Calculations on CuCd$_{2}$P$_{2}$O$_{8}$ (P$\bar{1}$, no. 2) with HSE06 yield a largest unsigned sphere-projected magnetic moment among copper sites of 0.76 Bohr magnetons.
With HSE06, we obtain for Cu(NO3)2 (Pmn21) a largest unsigned sphere-projected magnetic moment among copper sites of 0.76 Bohr magnetons.
With HSE06, we obtain for WYSrBaO$_{6}$ (P2, no. 3) a largest unsigned sphere-projected magnetic moment among tungsten sites of 0.41 Bohr magnetons.
Calculations on TiNaCs$_{2}$F$_{6}$ (C2/m, no. 12) with HSE06 yield a largest unsigned sphere-projected magnetic moment among titanium sites of 0.73 Bohr magnetons.
Calculations on Fe$_{2}$BiCeO$_{6}$ (Pc, no. 7) with HSE06 yield a largest unsigned sphere-projected magnetic moment among iron sites of 3.97 Bohr magnetons and a largest unsigned sphere-projected magnetic moment among cerium sites of 0.93 Bohr magnetons.
Calculations on PdRbCs$_{2}$F$_{6}$ (I4/mmm, no. 139) with HSE06 yield a largest unsigned sphere-projected magnetic moment among palladium sites of 0.61 Bohr magnetons and a largest unsigned sphere-projected magnetic moment among fluorine sites of 0.12 Bohr magnetons.
Calculations on PtCuS$_{4}$ (C2/c, no. 15) with HSE06 yield a largest unsigned sphere-projected magnetic moment among copper sites of 0.31 Bohr magnetons.
Calculations on IrN$_{2}$Cl$_{4}$ (P$\bar{1}$, no. 2) with HSE06 yield a largest unsigned sphere-projected magnetic moment among iridium sites of 0.49 Bohr magnetons and a largest unsigned sphere-projected magnetic moment among chlorine sites of 0.17 Bohr magnetons.
With HSE06, we obtain for rhombohedral PtTb₇I₁₂ (R3̄, no. 148) (remark: 4f moments left out) a largest unsigned sphere-projected magnetic moment among terbium sites of 0.28 Bohr magnetons.
With HSE06, we obtain for U$_{2}$P$_{3}$O$_{12}$ (Cc, no. 9) a largest unsigned sphere-projected magnetic moment among uranium sites of 1.68 Bohr magnetons.
Calculations on TlIrTeO6 (Imma) with HSE06 yield a largest unsigned sphere-projected magnetic moment among iridium sites of 0.80 Bohr magnetons.
With HSE06, we obtain for WKCs$_{2}$F$_{6}$ (R$\bar{3}$m, no. 166) a largest unsigned sphere-projected magnetic moment among tungsten sites of 1.50 Bohr magnetons.
Calculations on TcPaFeO$_{6}$ (P$\bar{3}$1c, no. 163) with HSE06 yield a largest unsigned sphere-projected magnetic moment among iron sites of 4.07 Bohr magnetons and a largest unsigned sphere-projected magnetic moment among technetium sites of 1.61 Bohr magnetons.
With HSE06, we obtain for CuNi$_{2}$Ti$_{3}$P$_{6}$O$_{24}$ (P1, no. 1) a largest unsigned sphere-projected magnetic moment among nickel sites of 1.77 Bohr magnetons and a largest unsigned sphere-projected magnetic moment among copper sites of 0.82 Bohr magnetons.
With HSE06, we obtain for VTa$_{3}$Sr$_{4}$O$_{12}$ (Im$\bar{3}$m, no. 229) a largest unsigned sphere-projected magnetic moment among vanadium sites of 1.96 Bohr magnetons.
Calculations on TiFeSr$_{2}$O$_{6}$ (Fm$\bar{3}$m, no. 225) with HSE06 yield a largest unsigned sphere-projected magnetic moment among iron sites of 3.56 Bohr magnetons.
With HSE06, we obtain for MgCrO$_{5}$P (C2/c, no. 15) a largest unsigned sphere-projected magnetic moment among chromium sites of 2.32 Bohr magnetons.
Calculations on Am$_{3}$UO$_{7}$ (Cmcm, no. 63) with HSE06 yield a largest unsigned sphere-projected magnetic moment among americium sites of 5.56 Bohr magnetons and a largest unsigned sphere-projected magnetic moment among uranium sites of 0.90 Bohr magnetons.
Calculations on BaCoO3 (C2) with HSE06 yield a largest unsigned sphere-projected magnetic moment among cobalt sites of 1.00 Bohr magnetons and a largest unsigned sphere-projected magnetic moment among oxygen sites of 0.12 Bohr magnetons. Experimentally, BaCoO3 (hexagonal, chains of face-sharing CoO6 octahedra, P63/mmc) has an ordered moment of 0.53 μB (for Co, neutron powder diffraction).
With HSE06, we obtain for CsBaCrO4 (P21/m) a largest unsigned sphere-projected magnetic moment among chromium sites of 0.77 Bohr magnetons.
Calculations on Fe(NH3)3F3 (P21/c) with HSE06 yield a largest unsigned sphere-projected magnetic moment among iron sites of 4.05 Bohr magnetons and a largest unsigned sphere-projected magnetic moment among fluorine sites of 0.11 Bohr magnetons.
Calculations on Co$_{2}$BaSbF$_{8}$ (P$\bar{1}$, no. 2) with HSE06 yield a largest unsigned sphere-projected magnetic moment among cobalt sites of 2.35 Bohr magnetons.
With HSE06, we obtain for Ba2CuTeO6 (I4/mmm) a largest unsigned sphere-projected magnetic moment among copper sites of 0.77 Bohr magnetons.
Calculations on triclinic AgSiF₆ (P1̄, no. 2) with HSE06 yield a largest unsigned sphere-projected magnetic moment among silver sites of 0.68 Bohr magnetons.
With HSE06, we obtain for FeBiO$_{4}$ (Cmmm, no. 65) a largest unsigned sphere-projected magnetic moment among iron sites of 4.05 Bohr magnetons.
Calculations on C6H12MnO14P2 (P-1) with HSE06 yield a largest unsigned sphere-projected magnetic moment among manganese sites of 4.24 Bohr magnetons.
Calculations on YbTbS$_{3}$ (Cmcm, no. 63) with HSE06 (remark: 4f moments left out) yield a largest unsigned sphere-projected magnetic moment among ytterbium sites of 0.97 Bohr magnetons.
With HSE06, we obtain for Zn2Y (Fe$_{6}$ZnBaO$_{11}$) a largest unsigned sphere-projected magnetic moment among iron sites of 4.06 Bohr magnetons and a largest unsigned sphere-projected magnetic moment among oxygen sites of 0.32 Bohr magnetons.
With HSE06, we obtain for CuCaSrO$_{3}$ (Imm2, no. 44) a largest unsigned sphere-projected magnetic moment among copper sites of 0.64 Bohr magnetons.
Calculations on Co$_{2}$Sr$_{2}$O$_{5}$ (C2, no. 5) with HSE06 yield a largest unsigned sphere-projected magnetic moment among cobalt sites of 2.78 Bohr magnetons and a largest unsigned sphere-projected magnetic moment among oxygen sites of 0.25 Bohr magnetons. When SrCoO2.5 (Ima2) is measured, the ordered moment is 3.12 μB (for Co, give or take 0.13, the larger of two, on the octahedral site, at 10 K, by neutron diffraction, on a powder).
With HSE06, we obtain for CuMgCl4 (P21/c) a largest unsigned sphere-projected magnetic moment among copper sites of 0.67 Bohr magnetons.
With HSE06, we obtain for silver difluoride (Pbcn, no. 60) a largest unsigned sphere-projected magnetic moment among silver sites of 0.59 Bohr magnetons. In the lab, AgF2 (orthorhombic, Pbca) shows an ordered moment of 0.66 μB (for Ag, 4.2 K).